Task: estimate the r2SCAN+U result for CaLaFeO4 [P4/nmm].
Answer: volume 13 Å³ per atom

Task: estimate the r2SCAN result for Th2NbVS6 [P21/c].
Answer: volume 21 Å³ per atom

Q: What does PBE give for Tl4Cu3F12 [P-1]?
A: The formation energy from the elements is -1.6 eV/atom.

Task: estimate the HSE06 result for NaBiO2 [Cc].
Answer: calculated minimum direct energy gap 2.26 eV

Q: What does PBE give for GdZn2 [P6/mmm]?
A: The total magnetic moment per atom is 2.5 μB per atom.

Q: What does r2SCAN give for TiFeCoGa [F-43m]?
A: The calculated minimum direct energy gap is 0.09 eV.

Q: What does r2SCAN give for CaFe2AsP [P4/mmm]?
A: The formation energy from the elements is -0.7 eV/atom.

Experimentally, LiGaS2 (Pna21) has a density of 2.94 g/cm³ (calculated X-ray density).
Q: What does r2SCAN+rVV10 give for LiGaS2 [I-42d]?
A: The D_calc is 2.97 g/cm3, the signed distance to the hull of all other phases (positive above) is -97 meV atom⁻¹ and the cohesive energy (E_coh) is 3.89 eV/atom.

Q: What does G0W0 with the Wannier-Mott model (from r2SCAN) give for KCaBi [P4/nmm]?
A: The G0W0-BSE energy of the first direct exciton is 1.98 eV.

In experiments on LiBr (Fm-3m), the volume is 20.81 Å³/atom (diffraction).
Task: estimate the r2SCAN+rVV10 result for LiBr [F-43m].
Answer: volume 24 Å³ per atom

Task: estimate the r2SCAN+rVV10 result for Ba3SnSe3Cl2 [P63/mcm].
Answer: D_calc 5.27 g/cm3, signed distance to the hull of all other phases (positive above) 63 meV atom⁻¹ and cohesive energy (E_coh) 4.45 eV/atom

Q: What does r2SCAN give for MgCN2 [I-42d]?
A: The volume is 14 Å³ per atom.

Q: What does r2SCAN give for CaMgCo2H6 [P4/mmm]?
A: The largest atomic magnetic moment is 1.27 μB, the saturation magnetisation μ_0M_s is 0.00 T and the magnetic energy difference ΔE = E_other − EFM (lowest-energy other order) is -341 meV per magnetic atom.

Q: What does r2SCAN give for InP3 [R-3m]?
A: The formation energy from the elements is -0.1 eV/atom.

Task: estimate the r2SCAN result for Ti2Ni5Pt [C2/m].
Answer: total magnetic moment per atom 0.0 μB per atom

Q: What does r2SCAN give for CsRbZrF6 [P63mc]?
A: The formation energy from the elements is -3.7 eV/atom.

Task: estimate the r2SCAN+rVV10 result for Mn2WO6 [P42/mnm].
Answer: total magnetic moment per atom 0.0 μB per atom

Q: What does r2SCAN+rVV10 give for Ba2AuN [R-3m]?
A: The total magnetic moment per atom is 0.0 μB per atom.

Q: What does r2SCAN give for (H3O)Cs2(HSO4)(SO4)·H2O [P1]?
A: The formation energy from the elements is -1.5 eV/atom.

In the lab, Fe2O3 (γ, Fd-3m) shows a saturation moment per atom of 0.46 μB (extrapolated to 0 K).
Q: What does PBE give for Fe2O3 [Cc]?
A: The total magnetic moment per atom is 0.0 μB per atom.

Q: What does r2SCAN give for Cs3LiAu4 [Pmmn]?
A: The volume is 37 Å³ per atom.

Task: estimate the r2SCAN+U result for high-pressure δ-V2O5 (element: H).
Answer: gravimetric capacity when filled with H 147 mAh/g and max. H insertion strain (fully filled) 2.8 %

Q: What does a learned potential, which relaxed it where DFT didn't give for Fe12ZnC4 [Im-3]?
A: The volume after relaxation with a machine-learning potential only is 10.52 Å³ per atom, the MLFF formation energy at the MLFF-optimized geometry is 0.142 eV/atom and the energy above hull (E_hull) from relaxation with only a machine learning interatomic potential is 145 meV atom⁻¹.

Q: What does r2SCAN give for BaB2S4 [Cc]?
A: The formation energy from the elements is -1.1 eV/atom.

Task: estimate the r2SCAN+rVV10 result for K2MgP2 [P-421m].
Answer: total magnetic moment per atom 0.0 μB per atom

Task: estimate the PBE result for LaFeSb2 [P4/nmm].
Answer: formation energy from the elements -0.6 eV/atom

Measurements on GaP (F-43m) find a volume of 20.24 Å³/atom (diffraction).
Q: What does HSE06 give for 3C-GaP?
A: The volume is 20 Å³ per atom.

Task: estimate the r2SCAN result for Ti4MoAs4 [I4/m].
Answer: formation energy from the elements -0.9 eV/atom

Q: What does PBE0 give for Na2C2O4 [Immm]?
A: The total magnetic moment per atom is 0.0 μB per atom.

Q: What does HSE06 give for Ho(OH)2Cl [P21/m] (remark: 4f levels left out)?
A: The calculated minimum direct energy gap is 6.21 eV.

Q: What does HSEsol give for Sr2AsCl [R-3m]?
A: The calculated minimum direct energy gap is 2.00 eV, the D_calc is 3.91 g/cm3 and the signed distance to the hull of all other phases (positive above) is 14 meV atom⁻¹.

In the lab, WTe2 (Pmn21) shows a formation enthalpy of -38 kJ/mol, or -0.131 eV/atom (single crystal, 298.15 K, fluorine combustion calorimetry).
Q: What does r2SCAN+rVV10 give for 2H-WTe2 (spin polarization neglected)?
A: The formation energy from the elements is -0.1 eV/atom.